formula, symmetry, system, functional, remark, result, measured
Cs2SbBr6Cl, "Fm-3m, No. 225", -, HSEsol, -, formation energy -1.09 eV per atom, -
NbPdSi, "Pnma, No. 62", -, DFT (r2SCAN), -, magnetic moment 0.00 μB per atom, -
potassium metatitanate (K2TiO3), "Cmc21, No. 36", -, r2SCANh, -, formation energy -2.64 eV per atom, K2TiO3 (Cmcm): formation enthalpy -1610 kJ/mol
Au2WSe4, "I-42m, No. 121", -, HSE06+D3, -, calculated least direct gap 1.61 eV; density 8.70 g/cm³; energy above competing phases 217 meV/atom, -
CaEuSi4, "P-3m1, No. 164", -, DFT (r2SCAN), -, bulk modulus 63 GPa, -
KCaCo2N2, "P-4m2, No. 115", "double counting: fixed, kelvin: 600", PBEsol+DMFT at 600 K with a fixed double counting, -, "magnetic ions' share of the states at the poorer edge of the gap by DMFT, taken as 0 if there is no gap or a wide band sets it 0.0 %", -
K4NaAl5Te10, "I4/m, No. 87", -, HSEsol, -, calculated band gap 2.32 eV, -
Sc2GeF8, "C2/m, No. 12", -, hybrid DFT (HSE06), -, calculated band gap 5.52 eV, -
CuGaCl4, "P-42c, No. 112", -, DFT (r2SCAN), -, volume 25.0 Å³ per atom, "volume 24.90 Å³/atom (288 K, diffraction)"
Hg3AsSe4I, P63mc, -, r2SCAN+D4, -, density 7.03 g/cm³; energy above competing phases -8 meV/atom, -
LiCoPdF6, "Cmmm, No. 65", transition: Curie, "r2SCAN linear response, Monte Carlo", -, Curie temperature by linear response 233 K, -
smithsonite (zinc carbonate), "R-3c, No. 167", -, DFT (r2SCAN), -, volume 9.3 Å³ per atom, volume 9.39 Å³/atom (diffraction)
PbOs2O6, "Amm2, No. 38", -, DFT (r2SCAN), -, largest atomic moment 0.89 μB; magnetisation 0.00 T; lead of parallel spins over the best other order -137.3 meV per magnetic atom, -
LiEu2AlO4, P21/m, -, DFT-PBE, -, volume 13.1 Å³ per atom, -
CsCuBr3, I4/mcm, -, r2SCAN+rVV10, -, shear modulus 10 GPa; Young's modulus 25.7 GPa, -
AgCuS, Cmcm, -, r2SCAN+rVV10, -, density 6.09 g/cm³; energy above competing phases 46 meV/atom; cohesive energy 3.61 eV/atom, "density 6.33 g/cm³ (stromeyerite, calculated from X-ray cell)"
CsSmO2, "P63/mmc, No. 194", -, DFT (r2SCAN), 4f moments left out, magnetic moment 0.00 μB per atom, -
HfNiH, "Cmcm, No. 63", -, DFT (r2SCAN), -, formation energy -0.43 eV per atom, -
YCuOSe, "P4mm, No. 99", -, r2SCAN+rVV10, -, volume 16.4 Å³ per atom, -
gamma-sodium aluminate, -, -, DFT-PBEsol, -, formation energy -2.59 eV per atom, NaAlO2 (Pna21): formation enthalpy -1136 kJ/mol (298 K)
KNaCo2O4, "I-4, No. 82", -, DFT (r2SCAN), -, largest atomic moment 2.60 μB; magnetisation 0.00 T; lead of parallel spins over the best other order -139 meV per magnetic atom, -
KVTeO6, "P3, No. 143", -, hybrid DFT (HSE06), -, calculated least direct gap 3.25 eV, -
potassium vanadium trifluoride (KVF3), "I4/mcm, No. 140", -, r2SCAN+rVV10, -, magnetic moment 0.00 μB per atom, -
Sc2CF2, P-3m1, -, r2SCAN+rVV10, -, magnetic moment 0.00 μB per atom, -
TlOF, Imm2, -, DFT (r2SCAN), -, formation energy -1.37 eV per atom, -
Fe2CrVO6, "R-3, No. 148", -, DFT (r2SCAN), -, formation energy -2.12 eV per atom, -
Rb2Ag2Ni(CN)4, C2/m, -, hybrid DFT (HSE06), -, calculated band gap 0.84 eV, -
V2Si, Pnma, -, DFT (r2SCAN), -, shear modulus 115 GPa; Young's modulus 290 GPa, -
K2Ag2GeS4, Fddd, -, DFT-PBE, -, magnetic moment 0.00 μB per atom, -
Rb2ThO3, "C2/m, No. 12", -, DFT-PBE, -, magnetic moment 0.00 μB per atom, -
ferroelectric sodium nitrite, -, -, r2SCAN+rVV10, -, magnetic moment 0.00 μB per atom, -
Pb2HgCl6, "P-1, No. 2", -, r2SCAN+rVV10, -, density 5.94 g/cm³; energy above competing phases 21 meV/atom; cohesive energy 2.88 eV/atom, -